Computed values

optB88-vdW predicts that CsRbPtH₄ [I-4m2, #119] (+1% strain applied along the [100] axis) has an energy relative to the unstrained cell of 0.061 meV/atom and a uniaxial stress, positive in tension of 0.091 GPa. HSE06 hybrid DFT predicts that Li₂HgGeS₂Se₂ [Fmm2, #42] (-2% biaxial strain parallel to (001)) has a longest distance from S to its first shell of neighbours of 2.586 Å and a strain normal to the (001) plane of 2.390 %. HSE06 hybrid DFT predicts that Al₄ZrGeSe₁₀ [Amm2, #38] (remark: doubtful: it includes the strain energy of another functional's geometry) has a formation energy of -0.74 eV/atom. r2SCAN meta-GGA gives Sc₃In₂N₅ [Immm, #71] (-1.5% biaxial strain parallel to (100)) a static dielectric constant of 38.8. SevenNet-0 (machine-learned potential) predicts that Cr3WTi2C6 [C2/m] has a lowest optical phonon at the zone centre (negative if imaginary) of -69.92 cm⁻¹. r2SCAN+D3(BJ) gives C₂₈H₁₄O₆ [P2₁/c, #14] (at a pressure of 8 GPa) a hole mass (harmonic mean over directions) of 1.405 m_e. PBEsol+DMFT predicts that NbAg₂ [P6/mmm, #191] (+1.12% shear deformation between [0001] and [1-100]) has a largest lasting moment of a d shell in the paramagnet of 0.144 μB, a largest instantaneous moment of a d shell of 1.802 μB and a mass enhancement of the quasiparticles of 1.154. GFN1-xTB (tight binding) predicts that B1 lead monotelluride has a volume of 30.2 Å³/atom. As measured, PbTe (Fm-3m) has a volume of 29.18 Å³/atom (diffraction). DFT (PBEsol) gives BaLaS₂F [P4/nmm, #129] (lattice fixed to that of BaLaSe₂F) a calculated smallest direct gap of 0.648 eV. DFT (PBEsol) predicts that Hf2CN [C2/m] (at 4.5 GPa) has a density of states within about 0.2 eV of the Fermi level of 0.221 states/eV per atom. MACE-MPA-0 (machine-learned potential) predicts that ScCo₅ [P6/mmm, #191] has a formation energy of -0.11 eV/atom. HSE06 hybrid DFT gives NiAs-type BeTe [P63/mmc] (at 10 GPa) a density of states within about 0.2 eV of the Fermi level of 0.099 states/eV per atom. PET-OMAD-S (machine-learned potential) predicts that Y4AuAsSe2 [Cmmm] has a volume of 23.7 Å³/atom. rev-vdW-DF2 gives In₃B₃N₄P₂ [P3m1, #156] (lattice fixed to that of Ga₃B₃N₄P₂) a density of states within about 0.4 eV of the Fermi level of 0.151 states/eV per atom. vdW-DF-cx gives Mn₄PtPdNi₂ [Cmmm, #65] (at a pressure of 10 GPa) a density of states within about 0.2 eV of the Fermi level of 1.367 states/eV per atom, a spin polarisation near the Fermi level of 34.92 % and a largest spin moment on one atom of 1.609 μB. PET-OMat-S (machine-learned potential) predicts that LaYAl2 [Fm-3m] has a bulk modulus of 56 GPa.